Task: estimate the MACE-MPA-0 (machine-learned potential) result for LaLuAl2O6 in I-42m (-2% uniaxial strain along [110]).
Answer: volume 10.5 Å³ per atom

Q: What does LAK give for CoMnAs2 in Pmn21 (at 8 GPa)?
A: The calculated band gap is 0.00 eV.

Task: estimate the PET-OMat-S (machine-learned potential) result for trigonal Mg8S5Se3 in P3m1.
Answer: volume 24.5 Å³ per atom

Task: estimate the PBE result for a sheet of P2Se3 (+2% uniaxial strain in its plane, at right angles to a shortest lattice vector) (remark: doubtful: it relaxed to a cell whose proportions differ from the given one's by over 8%).
Answer: electron effective mass 1.25 electron masses

Task: estimate the PBE result for HfZrO4 in P21/m.
Answer: volume 11.4 Å³ per atom

Q: What does PBE give for InGaAlN3 in Cmc21 (at 10 GPa)?
A: The calculated band gap is 1.70 eV.

Task: estimate the HSE06@PBE result for cubic Zn3CdF8 in Pm-3m.
Answer: calculated band gap 5.11 eV

Q: What does r2SCAN give for KBiTi2O6 in Fm-3m (at 6 GPa)?
A: The volume is 11.4 Å³ per atom.

Experiment gives Na3SbS4 (P-421c) a volume of 23.39 Å³/atom (diffraction).
Task: estimate the PBEsol+D3 result for Na3SbS4 in I-43m.
Answer: volume 21.9 Å³ per atom

As measured, SnSe2 (P-3m1) has a volume of 25.64 Å³/atom (diffraction).
Q: What does PET-OMat-S (machine-learned potential) give for SnSe2 in P42/mnm?
A: The volume is 29.0 Å³ per atom.

Task: estimate the PBEsol result for SnGe6Si in Cm (-1.5% biaxial strain in the (001) plane).
Answer: longest distance from Sn to its first shell of neighbours 2.593 Å and strain normal to the (001) plane 1.027 %

Q: What does HSE06@PBE give for Na2Li2OSe in R3m (at 12 GPa)?
A: The calculated band gap is 3.28 eV.

Task: estimate the PBEsol result for orthorhombic Ag5AuSn2 in Amm2.
Answer: density 11.09 g/cm³, mean distance to the nearest neighbour 2.904 Å, lattice constant a 4.738 Å, lattice constant b 5.939 Å, lattice constant c 10.36 Å and mean distance from the Ag site to its 12 nearest neighbours 2.951 Å

When GeO2 (rutile-type, P42/mnm) is measured, the highest zone-centre phonon is 873 cm⁻¹ (300 K, micro-Raman spectroscopy).
Q: What does CHGNet 0.3.0 (machine-learned potential) give for beta-quartz germanium dioxide in P6222 (remark: without LO-TO splitting)?
A: The highest zone-center phonon is 889 cm⁻¹.

Q: What does r2SCAN give for orthorhombic VTaO4 in Cmmm?
A: The magnetic moment is 0.33 μB per atom.

Task: estimate the PBEsol result for monoclinic Hf3Mo3CN5 in P2/m.
Answer: mean distance from the Mo site to its 6 nearest neighbours 2.218 Å

Q: What does r2SCAN give for monoclinic SnGe2SiO8 in C2/m?
A: The hole mass (harmonic mean over directions) is 1.387 m_e.

Task: estimate the LDA result for Ta3NbO10 in Pm (remark: doubtful: it includes the strain energy of another functional's geometry).
Answer: formation energy -3.11 eV per atom

Q: What does PBE give for tetragonal Ga3Ge2 in P4/mbm?
A: The formation energy is 0.15 eV per atom.

Task: estimate the PBEsol result for orthorhombic YGaAl2N4 in Pmmm.
Answer: formation energy -0.95 eV per atom

Task: estimate the HSE06@PBE result for hexagonal In2GaAlS6 in P-6m2.
Answer: calculated band gap 1.28 eV

Experimentally, BN (hexagonal, P63/mmc) has a band gap of 6.0 eV (direct).
Task: estimate the PBE0 result for w-BN in P63mc.
Answer: calculated band gap 7.26 eV

Q: What does SevenNet-l3i5 (machine-learned potential) give for monoclinic ZrWO4 in Pc (remark: without LO-TO splitting)?
A: The highest zone-center phonon is 713 cm⁻¹.

Experimentally, TiAl (P4/mmm) has a formation enthalpy of -72.7 kJ/mol, or -0.377 eV per atom.
Task: estimate the PBE result for gamma titanium aluminide.
Answer: formation energy -0.41 eV per atom